Computed values

Calculations on the (100) surface of rutile VO2 (P42/mnm) (4.5 Å film) with vdW-DF2 (remark: doubtful: it includes the strain energy of another functional's geometry) yield a γ$_{surf}$ of 0.9 J/m2.
Calculations on Al$_{2}$Ga$_{2}$AsPSb$_{2}$ (Pm) with GGA-PBE yield a V/N of 26 Å3/atom.
With LAK, we obtain for In substituting for Si (In$_\text{Si}$) (next to 1 Si and 3 Sn) in Si$_{3}$CSn$_{2}$ (P3m1) (on 1 of 12 sublattice sites) (remark: doubtful: it includes the strain energy of another functional's geometry) an energy of substitution of 0.9 eV.
With GGA-PBE, we obtain for Mg$_{8}$ZnCdO$_{10}$ (C2/m) a hole conductivity effective mass (directional harmonic mean) of 2.086 m_0 and a Mg$_{4}$ZnO$_{5}$–Mg$_{4}$CdO$_{5}$ mixing energy (Immm endmembers as reference) of 1.848 meV atom⁻¹.
Calculations on a neutral Mo vacancy in a sheet of MoS2 (under +1.2% of biaxial strain in its plane, 36-atom cell) with GGA-PBEsol yield a calculated width of the largest electronic gap close to E$_{F}$ of 0.606 eV and a calculated energy of the lowest unoccupied state relative to the highest occupied state of 0.104 eV.
With rev-vdW-DF2, we obtain for Cu$_{3}$TaSe$_{3}$S (R3m) a calculated width of the largest electronic gap close to E$_{F}$ of 1.610 eV and a calculated energy of the lowest unoccupied state relative to the highest occupied state of 1.610 eV.
With GGA-PBE, we obtain for orthorhombic NiGe(100) (Pnma) (8.0 Å slab) (remark: doubtful: it includes the strain energy of another functional's geometry) a γ$_{surf}$ of 1.8 J/m2.
Calculations on a neutral Te self-interstitial (Te$_\text{i}$) in trigonal Te (P3$_{1}$21) (relative to the pure elements, supercell of 27 atoms) with MACE-MPA-0+D3(BJ) (machine-learned potential) (remark: doubtful: it relaxed to a cell whose proportions differ from the given one's by over 8%) yield a formation enthalpy of 2.3 eV.
Calculations on a neutral Na-site vacancy (V$_\text{Na}$) (next to 6 Li, 3 Se and 1 Te) in Na$_{2}$Li$_{2}$TeSe (R3m) (calculated in a cell of 24 atoms) with PBE+D3(BJ) (remark: doubtful) yield a net μ$_{spin}$ per cell of 0.479 μB and a largest single-site spin moment (m$_{max}$) of 0.096 μB.
With r²SCAN+D4, we obtain for the (010) surface of In2GaAlP4 (Cm) (10.0 Å film) an E$_{vac}$ − E$_{CBM}$ of 4.2 eV.
Calculations on a 2D sheet of 3R-TaSe$_{2}$ (layer count 4) with GGA-PBEsol yield a workfunction of 5.5 eV. Measurements on TaSe2 (P63/mmc) find a work function of 5.5 eV (film, 4 layers, in-situ ultraviolet photoemission).
Calculations on monoclinic CuF$_{2}$(010) (P2$_{1}$/c) (11.6 Å slab) with r²SCAN+D3(BJ) (remark: doubtful: it includes the strain energy of another functional's geometry) yield a γ$_{surf}$ of 0.8 J/m2.
Calculations on a 2D sheet of Zr$_{2}$SSe$_{3}$ (Cm) (layer count 3) with rev-vdW-DF2 yield a hole conductivity effective mass (directional harmonic mean) of 0.192 m_0.
With SevenNet-l3i5 (machine-learned potential), we obtain for Cu(110) (5.0 Å slab) a γ$_{surf}$ of 1.6 J/m2. Experiment gives Cu (Fm-3m) a mean surface energy of 1.67 J/m² (solid-vapour, used for boundary data at 1065 C).
Calculations on WAl$_{2}$(100) (Cmmm) (3.7 Å slab) with LDA yield a workfunction of 4.6 eV.
Calculations on a neutral In-site vacancy (V$_\text{In}$) in rock-salt InP (calculated in a cell of 32 atoms) with r²SCAN yield an average DOS within approximately ±0.4 eV of the Fermi level of 0.501 states/eV per atom.